DFT results

wurtzite BrLi was studied in PET-OMat-S (machine-learned potential), where its average volume per atom equals 25.6 Å³ per atom. In the lab, BrLi (Fm-3m) shows a volume of 20.81 Å³/atom (diffraction). NbO₆RuSr₂ (I4/m) was studied in PBEsol, where its net spin moment equals 0.10 μ_B/atom. O₆Si₂Sn (C2) was studied in GW (G₀W₀@PBE), where its calculated energy band gap equals 5.95 eV. MgZnSiO4 (I212121) (+1.5% shear strain between [010] and [100]) was studied in PBEsol (remark: doubtful), where its directional harmonic mean hole mass ⟨1/mh*⟩⁻¹ equals 2.977 m0. Within r²SCAN, NiOSSr (Pmmm) is found to have a near-Fermi-level density of states (DOS, window half-width ≈ 0.2 eV) of 0.286 states/eV per atom and a mean Fermi velocity ⟨vF⟩ of 4.229 10⁵ m/s. Within PBEsol, cubic perovskite O₃PbSn (Pm3̄m) is found to have a B0 of 152 GPa. Within PBEsol, Ta4Co7Cu (C2/m) (+1% biaxial strain in the (100) plane) is found to have a unit-cell parameter a of 8.084 Å, a b-axis length of 4.788 Å, a c lattice constant of 8.284 Å, a density ρ of 13.23 g/cm3, an average nearest-neighbor distance of 2.466 Å and a shortest Cu–neighbor distance in the first coordination shell of 2.349 Å. Within r²SCAN, cubic CaZrO3 (Pm-3m) (at 3 GPa) is found to have an average volume per atom of 13.7 Å³ per atom. When CaZrO3 (Pm-3m) at ambient pressure is measured, the volume is 12.99 Å³/atom (diffraction). Within r²SCAN, CuSbSr (P6₃/mmc) (remark: without LO-TO splitting) is found to have an ω_max(Γ) of 183 1/cm. scheelite-type CrO₄Y (+1% biaxial strain parallel to (001)) was studied in PBE, where its net spin moment equals 0.17 μ_B/atom. Al₂Ga₂N₅Sc (C2/m) (fixed ScIn₂Al₂N₅ cell) was studied in PBE, where its average nearest-neighbor distance equals 2.098 Å and its average distance from the Ga site to its 6 nearest neighbors equals 2.242 Å. B2 NiAl (Pm-3m) (-1% biaxial strain in the (001) plane) was studied in MEAM (force field), where its strain energy equals 1.461 meV per atom and its average of the two in-plane principal stresses (tension taken as positive) equals -2.147 GPa. Within PBE+D3(BJ), Mo2S3Se (P3m1) (+1.5% biaxial strain in the (0001) plane) is found to have an average volume per atom of 18.3 Å³ per atom. Ba₃Hf₂O₉Sn (Cmmm) (pressure: 10 GPa) was studied in r²SCAN, where its unit-cell parameter a equals 5.766 Å, its b-axis length equals 17.30 Å, its c lattice constant equals 4.091 Å, its density ρ equals 8.396 g/cm3, its average nearest-neighbor distance equals 2.206 Å and its average distance from the Hf site to its 6 nearest neighbors equals 2.043 Å. ReVS4 (P-3m1) was studied in LDA (remark: doubtful: it includes the strain energy of another functional's geometry), where its formation energy per atom equals -0.86 eV/atom. BaGe₄Mn₉ (I4/mcm) was studied in PBE, where its formation energy per atom equals -0.07 eV/atom.